First-principles data

According to r²SCAN, TiW2NbC4 [Pmm2] (at 10 GPa) has a volume of 10.5 Å³/atom.

According to optB88-vdW, β1-NiZn (+0.5% uniaxial strain along [110]) has a volume of 12.1 Å³/atom. In the lab, unstrained NiZn (P4/mmm) shows a volume of 12.19 Å³/atom (diffraction).

At the PET-OMat-S (machine-learned potential) level, Tl2MnCoBr6 [P-3m1] (+0.75% biaxial strain in the (0001) plane) shows a volume of 31.1 Å³/atom.

At the MEAM (force field) level, titanium aluminide [P-6m2] (+2% biaxial strain in the (0001) plane) shows a volume of 17.2 Å³/atom.

According to PBE, Lu2ScTiO6 [I4/m] has a volume of 11.9 Å³/atom.

At the PBE level, SnSiGe2 [R3m] shows a volume of 25.8 Å³/atom.

At the PBE level, Nb3WO8 [P2/m] (at 10 GPa) shows a volume of 11.4 Å³/atom.

At the PBE level, FeB-type titanium monosilicide [Pnma] shows a volume of 14.9 Å³/atom.

According to PBE, cinnabar-type cadmium telluride has a volume of 31.9 Å³/atom. Experimentally, CdTe (F-43m) has a volume of 34.01 Å³/atom (diffraction).

According to MACE-MPA-0 (machine-learned potential), MoAg [Cmmm] (+1.6% biaxial strain in the (001) plane) has a volume of 16.8 Å³/atom.

At the PET-MAD-S 1.6 (machine-learned potential) level, La5Pb3 [P63/mcm] shows a volume of 35.2 Å³/atom.

At the MACE-MPA-0 (machine-learned potential) level, Li2TaNbS6 [R3] shows a volume of 20.0 Å³/atom.

According to SevenNet-0 (machine-learned potential), manganese chromite [F-43m] (-1% biaxial strain in the (001) plane) has a volume of 11.3 Å³/atom. Experiment gives unstrained MnCr2O4 (Fd-3m) a volume of 10.72 Å³/atom (diffraction).

At the PBEsol level, tetragonal hafnium oxide shows a volume of 10.9 Å³/atom. In the lab, HfO2 (P21/c) shows a volume of 11.53 Å³/atom (diffraction).

According to PBEsol, CdZn3O4 [R3m] has a volume of 12.8 Å³/atom.

According to PBE, PbSnSSe [P4/mmm] has a volume of 27.5 Å³/atom.